DFT results

PBE run on cubic ZnS finished: bulk elastic modulus = 69 GPa [experimental value: bulk modulus 77.1 GPa (sphalerite, 298 K, adiabatic, from single-crystal constants)]
MACE-MPA-0 (machine-learned potential) run on Hf5CrN6 [P4/mmm] finished: bulk elastic modulus = 269 GPa
PBE run on Cd4SeTe3 [P4/mmm] finished: bulk elastic modulus = 49 GPa
EAM (force field) run on PdNi2Co [Cmmm] finished: bulk elastic modulus = 161 GPa
MACE-MPA-0 (machine-learned potential) run on ordered Sn0.5Ge0.5O2 [Cmmm] finished: bulk elastic modulus = 190 GPa
MACE-MPA-0 (machine-learned potential) run on SnWO4 [P4/mmm] finished: bulk elastic modulus = 265 GPa [experimental value: SnWO4 (Pnna): bulk modulus 73.6 GPa (synchrotron powder XRD in a diamond-anvil cell)]
PET-OMAD-S (machine-learned potential) run on Si7C4Ge3 [Cm] finished: bulk elastic modulus = 132 GPa
SevenNet-0 (machine-learned potential) run on diamond cubic Si [Fd-3m] finished: bulk elastic modulus = 98 GPa [experimental value: bulk modulus 99.2 GPa]
rigid-ion Morse (force field) run on lithium niobate-type TiMgO3 finished: bulk elastic modulus = 195 GPa [experimental value: TiMgO3 (R-3): bulk modulus 161 GPa (single crystal, high-pressure single-crystal X-ray diffraction)]
SevenNet-0 (machine-learned potential) run on ordered Sn0.5Ge0.5N [P21/c] finished: bulk elastic modulus = 34 GPa
MACE-MPA-0 (machine-learned potential) run on BiAg5S4Cl2 [Amm2] finished: bulk elastic modulus = 33 GPa
PBEsol run on LuB6 [Pm-3m] finished: bulk elastic modulus = 178 GPa
MACE-MPA-0 (machine-learned potential) run on Ni3Pt [Pm-3m], on the lattice of MnNi3 finished: bulk elastic modulus = 316 GPa
PBEsol run on cinnabar CdTe, on the lattice of HgTe finished: bulk elastic modulus = 33 GPa [experimental value: unstrained CdTe (F-43m): bulk modulus 42.9 GPa]
LDA run on L12 GaPt3 finished: bulk elastic modulus = 266 GPa
PET-MAD-S 1.6 (machine-learned potential) run on NaCl-type LaO finished: bulk elastic modulus = 113 GPa
PET-OMAD-S (machine-learned potential) run on Zn2Sc [I4/mmm] finished: bulk elastic modulus = 79 GPa
r2SCAN run on Y3Sc2InAs6 [P3m1] finished: bulk elastic modulus = 83 GPa
SevenNet-0 (machine-learned potential) run on Zr2CN [P4/mmm] finished: bulk elastic modulus = 240 GPa
PET-OMAD-S (machine-learned potential) run on Nb3CN [R3m] finished: bulk elastic modulus = 230 GPa
r2SCAN run on BeZnSeTe [P3m1] finished: bulk elastic modulus = 62 GPa
r2SCAN+D3(BJ) run on rock-salt SrO [Fm-3m] finished: bulk elastic modulus = 96 GPa [experimental value: bulk modulus 91.2 GPa]
PET-OMat-S (machine-learned potential) run on ZnIn2S4 [Fd-3m], on the lattice of NiIn2S4 finished: bulk elastic modulus = 85 GPa
PBE run on GaSc2N3 [I4/mmm] finished: bulk elastic modulus = 194 GPa
CHGNet 0.3.0 (machine-learned potential) run on Co2MgO3 [Cmc21] finished: bulk elastic modulus = 94 GPa
PET-MAD-S 1.6 (machine-learned potential) run on BaHfAsBi [R3m] finished: bulk elastic modulus = 56 GPa
rVV10 run on alpha-SnO [P4/nmm] finished: bulk elastic modulus = 39 GPa [experimental value: bulk modulus 35 GPa (powder, energy-dispersive X-ray diffraction under pressure)]
PBE+D3(BJ) run on BiPTe2 [P3m1], on the lattice of BiAsTe2 finished: bulk elastic modulus = 35 GPa
MACE-MPA-0 (machine-learned potential) run on Fe3MnN [P4/mmm] finished: bulk elastic modulus = 194 GPa
PBEsol run on ordered Mg0.75Zn0.25Se [C2/m] finished: bulk elastic modulus = 69 GPa
LDA run on HgCd2Se3 [P3m1] finished: bulk elastic modulus = 65 GPa
PET-MAD-S 1.6 (machine-learned potential) run on CsCl-type RuSi [Pm-3m] finished: bulk elastic modulus = 228 GPa